Simulation summary

ScAlO3 perovskite by BLYP -> elastic stiffness coefficient c33 373 GPa, elastic stiffness coefficient c44 106 GPa, elastic stiffness coefficient c66 140 GPa
hashemite (BaCrO4) by HSE06+D3 -> elastic stiffness coefficient c33 110 GPa, elastic stiffness coefficient c44 2.1 GPa, elastic stiffness coefficient c66 18.3 GPa
CeS in Fm-3m by r2SCAN+rVV10 -> elastic stiffness coefficient c33 208 GPa, elastic stiffness coefficient c44 26.5 GPa, elastic stiffness coefficient c66 26.5 GPa
CsCl-type LaAg in Pm-3m by BEEF-vdW -> elastic stiffness coefficient c33 57.8 GPa, elastic stiffness coefficient c44 22.3 GPa, elastic stiffness coefficient c66 22.3 GPa; vs measured: C44 20.9 GPa (270 K, elastic constant measurement)
perovskite CaSnO3 by vdW-DF3-opt2 -> elastic stiffness coefficient c33 242 GPa, elastic stiffness coefficient c44 71.2 GPa, elastic stiffness coefficient c66 90.7 GPa
α-Ge by r2SCAN0 -> elastic stiffness coefficient c33 140 GPa, elastic stiffness coefficient c44 75.3 GPa, elastic stiffness coefficient c66 75.3 GPa; vs measured: C44 67.7 GPa (diamond, single crystal, 300 K)
KPb2Cl5 in P21/c by MS2 (remark: it relaxed far from the starting structure) -> elastic stiffness coefficient c33 38.5 GPa, elastic stiffness coefficient c44 12.5 GPa, elastic stiffness coefficient c66 14.5 GPa
B2 FeAl by PBE+D3 -> elastic stiffness coefficient c33 277 GPa, elastic stiffness coefficient c44 154 GPa, elastic stiffness coefficient c66 154 GPa
MnSiO3 in P2_1/c, no. 14 by B3LYP -> elastic stiffness coefficient c33 273 GPa, elastic stiffness coefficient c44 60.0 GPa, elastic stiffness coefficient c66 33.0 GPa
orthorhombic Ni2Si by DFT-LDA -> elastic stiffness coefficient c33 382 GPa, elastic stiffness coefficient c44 62.9 GPa, elastic stiffness coefficient c66 74.1 GPa
PrAlO3 in R-3c, no. 167 by PBE0 -> elastic stiffness coefficient c33 428 GPa, elastic stiffness coefficient c44 128 GPa, elastic stiffness coefficient c66 116 GPa
dimorphite (As4S3) in Pnma, no. 62 by r2SCAN+rVV10 -> elastic stiffness coefficient c33 16.1 GPa, elastic stiffness coefficient c44 8.7 GPa, elastic stiffness coefficient c66 8.1 GPa
Ca2N in R-3m, no. 166 by B3LYP -> elastic stiffness coefficient c33 54.7 GPa, elastic stiffness coefficient c44 2.8 GPa, elastic stiffness coefficient c66 37.7 GPa
Th3P4-type La3S4 by r2SCAN+D4 -> elastic stiffness coefficient c33 119 GPa, elastic stiffness coefficient c44 30.8 GPa, elastic stiffness coefficient c66 30.8 GPa
GdPdBi in F-43m by optB88-vdW -> elastic stiffness coefficient c33 123 GPa, elastic stiffness coefficient c44 34.3 GPa, elastic stiffness coefficient c66 34.3 GPa
dwornikite (NiSO4·H2O) by vdW-DF-cx -> elastic stiffness coefficient c33 100 GPa, elastic stiffness coefficient c44 37.8 GPa, elastic stiffness coefficient c66 23.3 GPa